First-principles data

We ran HISS on Ti$_3$Co$_2$Ir$_3$ in P$\bar{6}$2m (-3.6% [0001] uniaxial strain) and found that its calculated bandgap energy is 0.0 eV.
We ran r²SCAN+rVV10 on Co$_4$HfZrSi$_4$ in Cmmm and found that its mean atomic volume is 13 Å³ per atom.
When Pt$_2$CuGa in P4/mmm is calculated with HSE06, the average DOS within approximately ±0.2 eV of the Fermi level is 0.175 states/eV per atom and the average Fermi velocity is 7.433 10⁵ m/s.
When Al$_3$P$_2$As in C222 is calculated with PET-OMat-S (machine-learned potential), the formation energy from the elements is -0.6 eV atom⁻¹.
We ran PBEsol on Al$_2$GaAs$_3$ in R3 and found that its lowest ω$_{opt}$(Γ) (< 0 if imaginary) is 62.17 cm⁻¹.
When VFeCoGa in F$\bar{4}$3m is calculated with PBEsol+DMFT, the largest screened d-shell local moment in the paramagnetic phase is 0.579 μB, the highest instantaneous on-site magnetic moment of the d electrons is 1.797 μB and the quasiparticle mass renormalisation is 1.815.
We ran r2SCAN on Pd$_4$Se in P$\bar{4}$2$_1$c (-1% equibiaxial strain in (001)) and found that its lattice strain perpendicular to the (001) planes is 1.512 %.
When Si3Ge2Sn in P3m1 (-0.8% uniaxial strain along [0001]) is calculated with PBEsol, the average DOS within approximately ±0.2 eV of the Fermi level is 0.099 states/eV per atom, the E$_{strain}$ is 0.686 meV per atom and the uniaxial stress (tension positive) is -1.131 GPa.
When Ca$_4$BiSe$_2$I in I4/mmm is calculated with WC, the formation energy from the elements is -1.6 eV atom⁻¹.
When Rb4SeTe in P4/mmm is calculated with mTASK (remark: doubtful), the directional harmonic mean hole mass ⟨1/m$_h$*⟩⁻¹ is 3.937 mₑ.
When Y3ScIr4 in P4/mmm is calculated with vdW-DF-cx, the mean atomic volume is 18 Å³ per atom.
We ran LAK on NaGeO$_6$I in P312 and found that its mean atomic volume is 12 Å³ per atom.
We ran r2SCAN on BaCuF$_4$ in P4/mbm (remark: doubtful) and found that its directional harmonic mean hole mass ⟨1/m$_h$*⟩⁻¹ is 3.461 mₑ.
We ran SevenNet-l3i5+D3(BJ) (machine-learned potential) on Cu2GaBTe4 in I-4 (-1% uniaxial strain along [100]) and found that its E$_{strain}$ is 0.301 meV per atom and its uniaxial stress (tension positive) is -0.379 GPa.
When Ba$_2$V$_3$O$_9$ in P2$_1$ is calculated with PET-OMat-S (machine-learned potential), the mean atomic volume is 16 Å³ per atom. In experiments on it, the volume is 14.70 Å³/atom (diffraction).
When Ti$_2$Pb in P6$_3$/mmc is calculated with PBEsol, the compression modulus is 116 GPa.
When B$_3$N$_2$P in I$\bar{4}$m2 (external pressure of 9 GPa) is calculated with LDA, the mean atomic volume is 7 Å³ per atom.
We ran PBEsol on Ru$_4$Zn$_2$GaGe in P4/mmm and found that its calculated bandgap energy is 0.0 eV.
When SrO2 in Cmcm is calculated with HSE06, the mean atomic volume is 17 Å³ per atom. When SrO2 (I4/mmm) is measured, the volume is 13.76 Å³/atom (diffraction).
We ran LDA on LaH$_2$I in R$\bar{3}$m and found that its effective mass of electrons is 1.78 mₑ.
We ran HSE06 on lithium aluminum selenide in I4/mcm, No. 140 and found that its calculated lowest direct bandgap is 3.733 eV. As measured, LiAlSe2 (Pna21) has a band gap of 3.6 eV (powder, optical band gap).
When TaZn2 in Immm (on the lattice of TaPd2) is calculated with r²SCAN+SOC, the average DOS within approximately ±0.2 eV of the Fermi level is 0.897 states/eV per atom and the average Fermi velocity is 3.157 10⁵ m/s.
When GaAlSb2 in R3m (+1.2% biaxial strain in the (0001) plane) is calculated with PBEsol, the mean atomic volume is 29 Å³ per atom.
We ran PBEsol on Mn$_5$SSe$_3$Te in R3m (remark: not the ground state; without LO-TO splitting) and found that its highest Γ-point phonon frequency is 306 cm⁻¹.